{"compound": "Pd6CuAu2Zn3", "space_group": "Cmmm", "system": "at 20 GPa", "method": "DFT-PBEsol", "calculated band-gap energy [eV]": 0.00}
{"compound": "Ba2AlSi", "space_group": "Amm2", "method": "DFT-PBEsol", "lowest zone-centre optic mode frequency (negative when imaginary) [cm-1]": 64.22, "electron-phonon coupling constant λ": 0.875, "mean free path of electrons at room temperature [nm]": 1.861}
{"compound": "Mg5ZnO6", "space_group": "P4/mmm", "system": "+3% (001) biaxial strain", "method": "DFT-r2SCAN", "cell volume per atom [Å³ per atom]": 9.7}
{"compound": "M'-yttrium tantalate", "observed": "YTaO4 (C2/c): band gap = 5.0 eV (transmittance)", "method": "CAM-B3LYP", "calculated Eg^dir [eV]": 9.313}
{"compound": "Zr3TaC2N2", "space_group": "R-3m", "method": "DFT-PBEsol", "compression modulus [GPa]": 278}
{"compound": "B3N2P", "space_group": "R32", "method": "r2SCAN+rVV10", "cell volume per atom [Å³ per atom]": 12.5}
{"compound": "Ti2ZrNi", "space_group": "P4/mmm", "method": "PET-OMat-S (machine-learned potential)", "cell volume per atom [Å³ per atom]": 16.7}
{"compound": "TaCoNiCu", "space_group": "Pmmm", "method": "DFT-PBEsol", "DOS within ~0.2 eV of EF [states/eV per atom]": 1.334, "average vF [10⁵ m/s]": 1.884, "polycrystalline shear modulus in the Voigt-Reuss-Hill approximation [GPa]": 41.87, "modulus of elasticity (Hill average) [GPa]": 118.4, "polycrystalline Poisson's ratio ν (Hill average)": 0.414, "vL (polycrystal) [km s⁻¹]": 4.811}
{"compound": "BeGeN2", "space_group": "I-42d", "method": "DFT-PBEsol", "E_f [eV/atom]": -0.77}
{"compound": "sodium metazirconate (Na2ZrO3)", "space_group": "C2/c", "method": "DFT-HSE06", "calculated Eg^dir [eV]": 5.349}
{"compound": "CsRb2P", "space_group": "Fm-3m", "system": "at the lattice parameters of CsRb2As", "method": "SG4", "lowest zone-centre optic mode frequency (negative when imaginary) [cm-1]": 46.23}
{"compound": "K2AuBr2Cl2", "space_group": "Cmmm", "system": "-1.5% (001) biaxial strain", "method": "PET-OMAD-S (machine-learned potential)", "cell volume per atom [Å³ per atom]": 29.8}